{"formula": "AsKMg", "sg": "P4/nmm, no. 129", "xc": "r2SCAN meta-GGA", "average volume per atom [Å3/atom]": 26.8}
{"formula": "BaMgNa2O8P2", "sg": "P-3, no. 147", "xc": "r2SCAN meta-GGA", "average volume per atom [Å3/atom]": 12.1, "measured": "volume 12.17 Å³/atom (diffraction)"}
{"formula": "Nb2O7Sr2", "sg": "Cmcm, no. 63", "xc": "r2SCAN meta-GGA", "average volume per atom [Å3/atom]": 14.0, "measured": "Nb2O7Sr2 (Cmc21): volume 13.58 Å³/atom (diffraction)"}
{"formula": "half-Heusler LiPZn", "xc": "r2SCAN+rVV10", "average volume per atom [Å3/atom]": 15.3, "measured": "volume 16.08 Å³/atom (diffraction)"}
{"formula": "Mn4Si2Tm", "sg": "Cmmm, no. 65", "xc": "r2SCAN meta-GGA", "average volume per atom [Å3/atom]": 15.2}
{"formula": "As2F2GaLiSr2", "sg": "P-4m2, no. 115", "xc": "r2SCAN meta-GGA", "average volume per atom [Å3/atom]": 19.2}
{"formula": "Al2LiMg", "sg": "F-43m, no. 216", "xc": "r2SCAN meta-GGA", "average volume per atom [Å3/atom]": 17.5}
{"formula": "AlSiTe3", "sg": "P-31m, no. 162", "xc": "r2SCAN+rVV10", "average volume per atom [Å3/atom]": 29.2}
{"formula": "BI3", "sg": "P63/m, no. 176", "xc": "rev-vdW-DF2", "average volume per atom [Å3/atom]": 37.7, "measured": "volume 38.96 Å³/atom (diffraction)"}
{"formula": "CuMn2O5", "sg": "C2/c, no. 15", "xc": "r2SCAN+U", "average volume per atom [Å3/atom]": 9.7}
{"formula": "ordered ZnSe0.5S0.5", "sg": "P-4m2, no. 115", "xc": "r2SCAN meta-GGA", "average volume per atom [Å3/atom]": 21.1}
{"formula": "Heusler AlCo2Ti", "sg": "Fm-3m, no. 225", "xc": "r2SCAN meta-GGA", "average volume per atom [Å3/atom]": 12.3}
{"formula": "InScTe3", "sg": "Cmc21, no. 36", "xc": "optB86b-vdW", "average volume per atom [Å3/atom]": 32.6}
{"formula": "BeLiSb", "sg": "P63mc, no. 186", "xc": "r2SCAN meta-GGA", "average volume per atom [Å3/atom]": 16.9, "measured": "volume 16.78 Å³/atom (diffraction)"}
{"formula": "NiVO4", "sg": "C2/m", "xc": "r2SCAN meta-GGA", "average volume per atom [Å3/atom]": 10.9}
{"formula": "WC-type SZr", "sg": "P-6m2, no. 187", "xc": "r2SCAN meta-GGA", "average volume per atom [Å3/atom]": 17.9, "measured": "SZr (P4/nmm): volume 19.88 Å³/atom (diffraction)"}
{"formula": "InRh2Si", "sg": "Pmmn, no. 59", "xc": "r2SCAN meta-GGA", "average volume per atom [Å3/atom]": 16.4}
{"formula": "galena (PbS)", "xc": "r2SCAN meta-GGA", "average volume per atom [Å3/atom]": 26.6, "measured": "volume 26.06 Å³/atom (250 K, diffraction)"}
{"formula": "FeSbTe", "sg": "P21/c, no. 14", "xc": "r2SCAN meta-GGA", "average volume per atom [Å3/atom]": 21.4}
{"formula": "V8N", "sg": "P42/mnm", "xc": "r2SCAN meta-GGA", "average volume per atom [Å3/atom]": 12.4}
{"formula": "O9Ru3Sr", "sg": "P21/m, no. 11", "xc": "r2SCAN meta-GGA", "average volume per atom [Å3/atom]": 12.2}
{"formula": "Fe3LiNi12", "sg": "P4/mmm, no. 123", "xc": "r2SCAN meta-GGA", "average volume per atom [Å3/atom]": 10.8}
{"formula": "O4PbTi", "sg": "I41md, no. 109", "xc": "r2SCANh", "average volume per atom [Å3/atom]": 12.0}
{"formula": "β-MoO4Zn", "xc": "r2SCAN+U", "average volume per atom [Å3/atom]": 10.9, "measured": "MoO4Zn (P-1): volume 14.27 Å³/atom (diffraction)"}